Simulation summary

Within v2-sregTM, a Se_{P} center (7-fold site) in Sc2Ru12P7 [No. 174] (1 of 14 replaced) is found to have an average DOS within approximately ±0.4 eV of the Fermi level of 0.479 states/eV per atom. Within MS2, a sheet of α-SnSe [Pnma] (3 layers) is found to have an electron affinity (EA) of 3.7 eV. As measured, SnSe (orthorhombic (GeS-type, Pnma)) has an electron affinity of 4.03 eV ((100) face, photoemission plus optical absorption). Within r2SCAN meta-GGA, a (100) slab of Zr2NbSi2 [No. 127] (10.3 Å thick) is found to have an average DOS within approximately ±0.2 eV of the Fermi level of 0.768 states/eV per atom. Within HSE12s, a (001) slab of Cu2InSn [No. 59] (14.3 Å thick) (remark: doubtful: it includes the strain energy of another functional's geometry) is found to have an E_surf of 0.8 J/m². A sheet of Sn3CuO4 [Amm2] (2 layers) was studied in HSE12s, where its calculated E_g equals 0.0 eV. Within DFT (PBEsol), a Lu_{Hf} center (15-fold site) in Hf2TiPd4As4 [No. 1] (1 of 6 replaced) is found to have a substitution energy of -0.4 eV. Within DFT (PBEsol), LiRaFeF6 [No. 149] is found to have a stiffness matrix element C44 of 27.97 GPa, a maximum local spin moment of 4.037 Bohr magnetons, a VRH Poisson's ratio of 0.319, an aggregate compressional wave velocity V_P of 3.891 km/s, a transverse wave speed c_T in a polycrystalline solid of 2.005 km/s and a Θ_D (elastic) of 269.6 K. Within HSE12, Sn2MnTe4 [No. 12] is found to have a calculated E_g of 0.0 eV.